Calculated properties

Cs3CdBr5 (space group I4/mcm) (on the lattice of Cs3ZnBr5) was studied in LDA, where its calculated minimum direct energy gap equals 3.058 eV. MoWSe₄ (space group P-6m2, No. 187) ((0001) in-plane biaxial strain of +1.2%) was studied in rev-vdW-DF2, where its V/N equals 21.3 Å³/atom. Within LDA, CuRu (space group P-6m2, No. 187) (remark: doubtful: it includes the strain energy of another functional's geometry) is found to have a formation energy of 0.36 eV/atom. GeSiO₄ (space group Cmmm, No. 65) ((001) in-plane biaxial strain of +1.5%) was studied in PET-OMat-S (machine-learned potential), where its strain energy equals 4.375 meV atom⁻¹ and its mean in-plane normal stress in the tension-positive convention equals 5.061 GPa. Within GGA-PBEsol, Al₃In₅P₄As₄ (space group Cm, No. 8) is found to have a formation energy of -0.29 eV/atom. Within PW91, L12 Ni₃Ge is found to have a bulk modulus B0 of 188 GPa. Within MACE-MPA-0 (machine-learned potential), MoW₃ (space group R-3m, No. 166) is found to have a V/N of 15.9 Å³/atom. Al₂In₂P₃Sb (space group Cmm2, No. 35) was studied in PBE+D3(BJ) (remark: doubtful: it includes the strain energy of another functional's geometry), where its formation energy equals -0.26 eV/atom. SiO2 (space group P6222) was studied in GGA-PBEsol (remark: doubtful), where its mh* (harmonic average over directions) equals 2.971 m0. Within GGA-PBEsol, manganese diselenide (MnSe₂) (space group Pa-3, No. 205) is found to have a calculated energy gap of 0.00 eV. Experiment gives Sb2O5 (C2/c) a volume of 11.37 Å³/atom (diffraction). Within CHGNet 0.3.0+D3(BJ) (machine-learned potential), antimony(V) oxide (Sb₂O₅) (space group Cmcm, No. 63) is found to have a V/N of 13.9 Å³/atom. VF2 (space group P42/mnm) (+1% biaxial strain in the (001) plane) was studied in PW91, where its maximum local spin moment equals 2.602 Bohr magnetons, its strain energy equals 0.793 meV atom⁻¹ and its mean in-plane normal stress in the tension-positive convention equals 1.334 GPa.